| Formula | Space group | Case | measured | Method | Remark | Result |
|---|---|---|---|---|---|---|
| Mg₂Zn₂STe₃ | Pm | (001) plane strained biaxially by -0.8% | - | PBEsol | - | directionally averaged hole effective mass (harmonic mean) 0.299 m_0; strain energy 0.991 meV atom⁻¹; mean biaxial stress (tension positive) -0.657 GPa |
| SiSn | Pmma | +1.5% (001) biaxial strain, out-of-plane dimension fixed | - | PBE | - | lowest Γ-point phonon frequency excluding acoustic modes (imaginary reported as negative) 65.99 1/cm |
| HgCdSTe | P-4m2 | - | - | MACE-MPA-0 (machine-learned potential) | - | bulk elastic modulus 38 GPa |
| Bi₃SbTe₆ | R3m | - | - | r2SCAN | - | calculated band gap E_g 0.35 eV |
| MnMoN2 | P-6m2 | on the lattice of WMoN2 | - | PBEsol | - | calculated band gap E_g 0.00 eV |
| SnGeO4 | P21/c | - | - | PBEsol | - | atomic volume 10.8 Å^3/atom |
| In₂PAs | Pmm2 | (001) plane strained biaxially by +3% | - | PBEsol | - | unit-cell edge length a 4.361 angstrom; cell parameter along the b axis 4.362 angstrom; length of lattice vector c 17.31 angstrom; density ρ 5.077 g/cc; avg. NN distance r_NN 2.605 angstrom; shortest P–neighbor distance in the first coordination shell 2.584 angstrom |
| ScNbO4 | P-4m2 | on the lattice of YNbO4 | ScNbO4 (P2/c): optical gap = 4.8 eV (from a fit with excitons, not a Tauc plot, at room temperature, by diffuse reflectance, on a powder) | PBE0 | - | calculated band gap E_g 3.99 eV |
| HfSn₃S₂Se₆ | P3m1 | (0001) plane strained biaxially by +0.8% | - | PBE+D3(BJ) | - | atomic volume 24.8 Å^3/atom |
| MnAu2Al | Fm-3m | - | - | revPBE | doubtful: it includes the strain energy of another functional's geometry | E_form -0.26 eV per atom |
| SnSi₃O₈ | Cmmm | - | - | GW (G0W0@PBE) | - | calculated band gap E_g 5.77 eV |
| SiGe | P-6m2 | -1.5% biaxial strain in the (10-10) plane, other dimensions held | - | GW (G0W0@PBE) | - | calculated min. direct gap 1.055 eV |
| Sr2ZrPbO6 | P4/mmm | - | - | SevenNet-l3i5 (machine-learned potential) | - | lowest Γ-point phonon frequency excluding acoustic modes (imaginary reported as negative) -88.05 1/cm |
| AlGaN₂ | R-3m | - | - | PBEsol | - | E_form -0.79 eV per atom |
| SnPtS3Se | - | sheet, +6% uniaxial strain along a shortest lattice vector | - | PBE | doubtful | E_vac − E_VBM 6.20 eV |
| α-quartz SiO2 | P3221 | -2% biaxial strain in the (0001) plane | unstrained SiO2 (P3221): volume = 12.56 Å³/atom (diffraction) | LDA | - | atomic volume 11.4 Å^3/atom |